Calculated properties

compound; space group; system; method; remark; result; lab value
Ba3LaTe4; Cmmm, No. 65; potassium-on-barium substitution (site 1 of 2), sublattice concentration 1/12; r²SCAN; -; "lattice constant a 9.832 Å; lattice constant b 13.81 Å; lattice constant c 4.846 Å; mean distance from the doped site to its 6 nearest neighbours 3.626 Å; change in volume per atom 0.514 %"; -
Sr2MgBi2(110); Cmc2_1, No. 36; t_film = 14.1 Å; optPBE-vdW; -; ionization potential 3.29 eV; -
TiV2; -; (110)-oriented slab, ≈9 Å thick, Ti → Hf substitution at the outermost Ti sites; PBEsol; -; "mean distance to the nearest neighbour 2.463 Å; height between the outermost atoms 6.818 Å; distance from a replaced site to the nearest atom of the rest of the film 2.755 Å"; -
HfZrNb2S8; C2/m; P substituting for S (site 1 of 4), 1 in 16; rVV10; doubtful; substitution energy 1.47 eV; -
TaMo3; P4/mmm, No. 123; -; optB88-vdW; -; density of states within about 0.4 eV of the Fermi level 0.559 states/eV per atom; -
HgNO3I; Pnma, No. 62; 2D sheet, 2L; r²SCAN; -; electron affinity 4.16 eV; -
CaY2Ru; -; (110) film, about 10 Å thick (on the ordered crystal's own axes); r²SCAN; -; work function 3.13 eV; -
BaRhPtIn2; P4/nmm, No. 129; -; HSE06; -; density of states within about 0.4 eV of the Fermi level 0.385 states/eV per atom; -
Zn2HgIn3P3S3; Cm, No. 8; -; WC; doubtful: it includes the strain energy of another functional's geometry; energy of mixing from HgInPS and ZnInPS in the R3m structure -6.496 meV/atom; -
Sc4ZrNi2Bi; Fmmm, No. 69; magnesium-on-bismuth substitution, sublattice concentration 1/4; PBEsol; -; substitution energy 2.18 eV; -
wolframite-type MgWO4; P2/c; Na substituting for Mg, 1 in 4; HSE06; -; "computed widest gap near the Fermi level 3.365 eV; computed gap between filled and empty levels 1.279 eV; net spin moment of the cell 1 μB; largest spin moment on one atom 0.412 μB"; undoped MgWO4 (wolframite, monoclinic, P2/c): band gap = 4.06 eV
Si2Te; Cmcm, No. 63; -; HLE17; -; computed smallest direct gap 0.377 eV; -
LiNbO3-type MgTiO3; -; barium-on-titanium substitution, sublattice concentration 1/14; HISS; -; "computed widest gap near the Fermi level 3.073 eV; net spin moment of the cell 2 μB; largest spin moment on one atom 0.632 μB"; undoped MgTiO3 (geikielite, R-3): band gap = 3.7 eV
Hf2PdCu2; P4/mbm, No. 127; silver-on-palladium substitution, sublattice concentration 1/6; optB86b-vdW; -; density of states within about 0.4 eV of the Fermi level 0.806 states/eV per atom; -
MoCoP; Pnma; (100) surface, 8.6 Å film; HISS; doubtful: it includes the strain energy of another functional's geometry; surface energy 3.57 J/m²; -
CaPt3P(100); I4mm, No. 107; t_film = 6.0 Å; HSEsol+SOC; -; computed band gap 0.00 eV; bulk CaPt3P (antiperovskite-based tetragonal, P4/nmm): band gap = 0 eV (a metal, no gap)